1. ottemannite (ditin trisulfide), uniaxially strained by +1% along [010]: r2SCAN calculated VBM–CBM gap 0.96 eV [observed: unstrained Sn2S3 (Pnma): band gap 1.14 eV (powder, optical measurement)]